First-principles data

According to PET-MAD-S 1.6 (machine-learned potential), NbPb$_{2}$ intermetallic in P6$_{2}$22 has an elastic constant C$_{44}$ of 43.11 GPa, a ν$_{VRH}$ of 0.278, a polycrystalline P-wave velocity of 3.584 km s⁻¹, a polycrystalline shear wave velocity of 1.987 km s⁻¹ and a θ$_{D}$^el of 231.0 K.

At the PET-OMat-S (machine-learned potential) level, Al4P2AsSb in Pmm2 shows a min. optical phonon freq. at Γ (imag. as negative) of 71.80 cm⁻¹.

According to EDIP (force field), 27R-SiC in R3m (+2.4% biaxial strain in the (0001) plane) has a cell volume per atom of 11 Å³/atom. As measured, unstrained SiC (27-layer polytype, R3m) has a volume of 10.34 Å³/atom (diffraction).

At the r²SCAN level, Ag$_{2}$MnFeF$_{7}$ (silver manganese iron fluoride) in Imma shows a total magnetic moment per atom of 0.0 μB per atom.

According to r²SCAN, V$_{3}$MoO$_{6}$ (vanadium molybdenum oxide) in R3 (+2.4% isotropic strain within the (0001) plane) has a cell volume per atom of 10 Å³/atom.

At the PBE level, Ag$_{3}$AuCu$_{2}$Sn$_{2}$ intermetallic in Amm2 (-2.25% equibiaxial strain in (001), other strain components zero) (remark: doubtful) shows an energy relative to the unstrained structure of 11.23 meV atom⁻¹.

At the RPBE level, VMoSeTe$_{3}$ in P$\bar{3}$m1 (remark: doubtful: it includes the strain energy of another functional's geometry) shows a formation energy per atom of -0.3 eV/atom.

According to PBEsol, cubic CsPbBr3 in Pm-3m (+1.5% uniaxial strain along [110]) has a cell volume per atom of 41 Å³/atom. Experiment gives unstrained CsPbBr3 (Pm-3m) a volume of 40.45 Å³/atom (diffraction).

At the PBEsol level, NaSbN$_{2}$ in R$\bar{3}$m (remark: without LO-TO splitting) shows a highest-frequency Γ mode without LO–TO splitting of 572 cm⁻¹.

At the PBE level, GeZrTa2O8 in P-4m2 shows a calculated lowest direct band-gap energy E$_{dir}$ of 0.932 eV.

According to WC, Ru$_{2}$Co intermetallic in P6$_{3}$/mmc (remark: doubtful) has a total magnetic moment per atom of 0.4 μB per atom.

At the HSEsol level, CsSb$_{2}$Se$_{4}$ in P$\bar{1}$ (+1% isotropic strain within the (001) plane) (remark: doubtful: the step to a band edge, which was taken from another method's bands, may not hold here) shows a calculated energy band gap of 1.4 eV.